DFT results

## In3GaAl2As6 (indium gallium aluminum arsenide) (Pmm2)
LDA results
volume: 24.7 Å³/atom

## AlO (aluminum oxide) (Immm)
r2SCAN results
volume: 12.5 Å³/atom

## TaNb3C2N2 (P-6m2)
PBEsol results
volume: 10.7 Å³/atom

## MgZn3Se3Te (Cm)
r2SCAN results
volume: 25.1 Å³/atom

## RbAgS (rubidium silver sulfide) (P63/mmc)
GAM results
volume: 29.2 Å³/atom

## W-Rh-Al compound WRh2Al3 (P4/mmm)
optPBE-vdW results
volume: 14.2 Å³/atom

## Fe-Pd-Cu compound FePd2Cu (P4/mmm), +1.5% uniaxial strain along [001]
r2SCAN results
volume: 13.5 Å³/atom

## Ta4CSb2P (P-3m1)
HSE06 results
volume: 17.1 Å³/atom

## Li2MgSnSe2Te2 (C2)
HSE06 results
volume: 28.8 Å³/atom

## AgAlSe2 (silver aluminum selenide) (P-4m2)
HSE06 results
volume: 24.8 Å³/atom
experimental value: AgAlSe2 (I-42d): volume 23.83 Å³/atom (diffraction)

## AlNbO4 (aluminum niobium oxide) (I-4m2)
MACE-MPA-0 (machine-learned potential) results
volume: 12.0 Å³/atom

## NiCo2Si2 (nickel cobalt silicide) (P3m1)
PBEsol results
volume: 11.5 Å³/atom

## C40 TaGe2, at 5 GPa
LDA results
volume: 15.1 Å³/atom
experimental value: TaGe2 (P6222) at ambient pressure: volume 15.79 Å³/atom (diffraction)

## MgCd3Hg2Se2Te4 (P1)
r2SCAN results
volume: 32.7 Å³/atom

## InTe (Fm-3m)
PBEsol results
volume: 29.2 Å³/atom
experimental value: volume 29.22 Å³/atom (diffraction)

## In4AuSbAs4 (Imm2)
r2SCAN results
volume: 28.8 Å³/atom